At the DFT-PBEsol level, SnCo15Mg16Ge16 (I-42m) shows a ΔEf of -0.28 eV atom⁻¹.
According to DFT-r2SCAN, barium hexathiohypodiphosphate (P21/c) has a bulk modulus of 26 GPa.
At the DFT-r2SCAN level, Al2CaGe2 (20-21) (P-3m1) shows an E_surf of 0.84 J m⁻².
According to DFT-HSE06, HoPO4 (P21/c) has a volume of 11.2 Å^3/atom. Experimentally, HoPO4 (I41/amd) has a volume of 11.86 Å³/atom (diffraction).
According to DFT-r2SCAN, a neutral vacancy on the oxygen sublattice (V_O) in ZnGeTeO6 (P42nm) has a vacancy-induced change in total magnetic moment of 0.00 μB.
According to DFT-r2SCAN, SnMg7 (P-6m2) has a bulk modulus of 43 GPa.
According to DFT-r2SCAN, In3Y2 (P4/mbm) has a magnetization M of 0.00 Bohr magnetons per atom.
According to DFT-r2SCAN, ZnNi2O5 (C2/m) has a calculated energy gap of 0.00 eV.
According to DFT-HSE06, Sr2SnO8H8 (P21/c) has a ΔEf of -1.63 eV atom⁻¹.
According to DFT-r2SCAN, BiScB2O6 (R-3) has a magnetization M of 0.00 Bohr magnetons per atom.
At the DFT-r2SCAN level, the (102) surface of Mn2Ni (I4/mmm) shows a work function φ of 4.04 eV.
According to DFT-r2SCAN, a neutral vacancy on the copper sublattice (V_Cu) in MgCu2SiS4 (I-42m) has a vacancy-induced change in total magnetic moment of 0.00 μB.
At the r2SCAN+rVV10 level, RhCa5 (Pnma) shows a density of 2.48 g/cm³, an energy relative to competing phases of -10 meV per atom, an energy of cohesion of 3.02 eV atom⁻¹ and a density of states at the Fermi level of 0.64 per eV per atom.
At the r2SCAN+rVV10 level, Tb14Pb3Se24 (001) (C2) (remark: 4f levels left out) shows an electron affinity at the semilocal level of 3.42 eV and an E_vac − E_VBM (semilocal DFT) of 5.54 eV.
At the HSE06+D3 level, Dy2Te4SO14 (P-1) shows a ΔEf of -1.86 eV atom⁻¹.
At the DFT-r2SCAN level, Ni5Mn (C2/m) shows a magnetization M of 1.18 Bohr magnetons per atom.
According to DFT-r2SCAN, AgRhTi4 (P4/mmm) has a volume of 16.2 Å^3/atom.
At the r2SCAN+rVV10 level, β-NaFeO2-type zinc germanium nitride (010) shows an E_surf of 2.10 J m⁻².
At the DFT-r2SCAN level, the (111) surface of Ni5B2 (C2/c) (no spin) shows an E_surf of 2.49 J m⁻².
According to r2SCAN+rVV10, the (100) surface of As5Se8 (F-43m) has an E_surf of 0.25 J m⁻².
At the r2SCAN+rVV10 level, MgSc4 (I4/mmm) shows a bulk modulus of 54 GPa.
At the the study of a defect in HSE06 (with r2SCAN+rVV10's lattice and size correction) level, tungsten at the niobium position (W_Nb) in NbOBr2Cl (C2) shows a HSE06 defect acceptor level above the VBM of 3.00 eV, a depth of the deepest CTL from the closest band edge (HSE06 hybrid functional) of 1.59 eV and a dopant donor level below the CBM (HSE06) of 1.59 eV.
At the DFT-r2SCAN level, the (023) surface of Ta18AlGe11 (C2) shows an E_surf of 1.84 J m⁻².
At the DFT-HSE06 level, MnZnGeO4 (Pnma) shows a volume of 11.8 Å^3/atom.
According to DFT-r2SCAN, PrMg2Au4 (I4/mmm) has a volume of 20.0 Å^3/atom.
According to r2SCANh, CdBeGe2P4 (I-4) has a volume of 19.8 Å^3/atom.
According to DFT-r2SCAN, interstitial Al in Ca2NiPtP2 (Pmc21) has an Eb of one added Al atom of -1.26 eV, a voltage for inserting one aluminum atom of -0.42 V, a ΔV on adding one Al atom of 8.4 Å³ and a M_tot(host cell + one Al atom) − M_tot(host cell) of 0.00 μB.
At the DFT-HSE06 level, ordered Sr0.5Ca0.5Ga2O4 (Imm2) shows a calculated minimum direct band gap of 4.75 eV, a bandgap calculated with spin–orbit coupling (SOC) of 4.75 eV, a density of 4.65 g/cm³ and an energy relative to competing phases of 17 meV per atom.
At the DFT-r2SCAN level, PtGeSe (Pca21) (temperature: 300, carriers: electrons, doping: 19) shows an n-type power factor anisotropy at room temperature (AMSET, best-axis peak over worst-axis value at the same doping) of 1.5, a CBM deformation potential E_def of 5.3 eV and a high-frequency dielectric constant used as input to AMSET of 18.8.
At the DFT-r2SCAN level, Sr3Ga2As4 (C2/c) shows a lowest E_f (antisite pair) of 3.03 eV.
At the r2SCAN+U level, FeNi2SbO6 (0001) (R3) shows an E_surf of 1.30 J m⁻².
According to DFT-PBEsol, MoYC2 (102) (Pnma) has a work function φ of 3.43 eV.